r2SCAN+D3(BJ) gives TiS$_2$ [No. 12] a volume of 18.8 Å³/atom. Experimentally, TiS2 (P-3m1) has a volume of 18.96 Å³/atom (diffraction).
MS-PBEl predicts that CuRbS [No. 139] (I$\bar{4}$m2 starting geometry) has a volume of 34.8 Å³/atom.
PBEsol+D3(BJ) gives KAg2PSe4 [I-42m] a volume of 23.7 Å³/atom.
MEAM (force field) predicts that isoferroplatinum (Pt$_3$Fe) (under uniaxial strain of +1.5% in the [110] direction) (remark: not the ground state) has a volume of 14.3 Å³/atom. In the lab, unstrained Pt3Fe (Pm-3m) shows a volume of 14.42 Å³/atom (diffraction).
PET-OMat-S (machine-learned potential) gives RbCs$_3$Te$_2$ [No. 115] ((001)-plane biaxial strain: -0.75%) a volume of 58.5 Å³/atom.
SevenNet-l3i5 (machine-learned potential) gives ZrGeO4 [Cmmm] (-1.5% uniaxial strain along [100]) a volume of 11.4 Å³/atom. As measured, unstrained ZrGeO4 (I41/a) has a volume of 10.41 Å³/atom (diffraction).
r2SCAN predicts that Li2O [Fm-3m] (+1.5% uniaxial strain along [001]) has a volume of 8.1 Å³/atom. In experiments on unstrained Li2O (Fm-3m), the volume is 8.22 Å³/atom (diffraction).
r2SCAN predicts that inverse perovskite Er3InN has a volume of 21.8 Å³/atom. In the lab, it shows a volume of 21.25 Å³/atom (diffraction).
vdW-DF3-opt2 gives Cu$_3$Co$_3$La$_3$Ca$_2$Li [No. 5] a volume of 21.0 Å³/atom.
PBEsol gives TiHf3Mo2C3 [P3m1] a volume of 14.1 Å³/atom.
HSE06 predicts that CuW$_2$Ta$_2$ [No. 12] has a volume of 16.2 Å³/atom.
LDA gives rock-salt SnTe [No. 225] (under uniaxial strain of +1% in the [110] direction) a volume of 30.6 Å³/atom. In the lab, unstrained SnTe (Fm-3m) shows a volume of 31.11 Å³/atom (diffraction).
MACE-MPA-0 (machine-learned potential) predicts that Pd$_3$RhSc$_4$ [No. 123] has a volume of 17.8 Å³/atom.
r2SCAN predicts that SnZn$_2$AuSr [No. 107] has a volume of 22.6 Å³/atom.
HSE06 predicts that NbCo4Al [F-43m] (+0.75% uniaxial strain along [001]) has a volume of 11.7 Å³/atom.
r2SCAN+rVV10 predicts that h-BN [P63/mmc] has a volume of 8.8 Å³/atom. In the lab, it shows a volume of 9.04 Å³/atom (diffraction).
LDA gives KICl$_2$ [No. 194] a volume of 36.8 Å³/atom. Experiment gives KICl2 (P21/c) a volume of 33.47 Å³/atom (diffraction).
HISS+SOC predicts that Ir2RhAl3 [Cmmm] has a volume of 13.1 Å³/atom.
LDA predicts that In2Ga2Sb3As [P3m1] (+1.5% biaxial strain in the (0001) plane) has a volume of 30.0 Å³/atom.
HSE03 gives LaIr2B2N [I4/mmm] (+1.6% uniaxial strain along [001]) a volume of 12.7 Å³/atom.
vdW-DF3-opt1 gives N [Immm] (at 6 GPa) a volume of 13.0 Å³/atom.
EAM (force field) predicts that MoCo2 [Fd-3m] has a volume of 13.0 Å³/atom.
PET-MAD-S 1.6 (machine-learned potential) gives BaSrO$_4$ [No. 12] a volume of 15.2 Å³/atom.
r2SCAN predicts that Hf1 Ni1 Si3 Zr1 [Amm2] has a volume of 16.2 Å³/atom.